Q: What does SevenNet-0 (machine-learned potential) give for V4Ru3Co (No. 123)?
A: The bulk modulus B is 212 GPa.

Task: estimate the r2SCAN+D3(BJ) result for CdI2-type hafnium diselenide (uniaxial strain ∥ [1-100]: +4.5%).
Answer: average electron effective mass 0.48 m_e

Measurements on unstrained Na3PS4 (P-421c) find a band gap of 4.05 eV (powder, UV-vis diffuse reflectance).
Q: What does HSE give for sodium thiophosphate (Na3PS4) (No. 31) (lattice parameters set to Na3PSe4 values)?
A: The calculated electronic band gap is 3.57 eV.

Q: What does TM give for Ta3Au2 (No. 139)?
A: The ΔE_f is -0.14 eV per atom.

Task: estimate the HSE result for InBiSi2O7 (No. 5).
Answer: mean atomic volume 12.8 Å3/atom

Q: What does GGA-PBEsol give for Sc2HfZr2Co2 (No. 1) (uniaxial strain ∥ [100]: +2%)?
A: The energy difference ΔE with respect to the unstrained lattice is 2.323 meV atom⁻¹ and the stress along the uniaxial loading direction (positive for tension) is 1.867 GPa.

Q: What does GGA-PBEsol give for RhPt3Pd2 (P4/mmm)?
A: The mean atomic volume is 14.6 Å3/atom.

Task: estimate the r²SCAN result for cesium tellurate (Cs2TeO4) (No. 139).
Answer: average electron effective mass 0.73 m_e

Task: estimate the DFT-LDA result for Al3P2As (No. 156).
Answer: calculated electronic band gap 1.21 eV

Q: What does HSE give for Cu2HgSiO4 (No. 31) (uniaxial strain ∥ [010]: -2.25%, transverse dimensions constant)?
A: The calculated minimum direct energy gap is 0.248 eV.

Task: estimate the DFT-LDA result for C6H6AlIO2 (No. 2) (remark: doubtful: it includes the strain energy of another functional's geometry).
Answer: ΔE_f -0.47 eV per atom

In the lab, SbF3 (Ama2) shows an optical gap of 4.3 eV (UV-vis-NIR absorption edge).
Task: estimate the GW (G₀W₀@r2SCAN) result for SbF3 (Ama2).
Answer: calculated electronic band gap 7.10 eV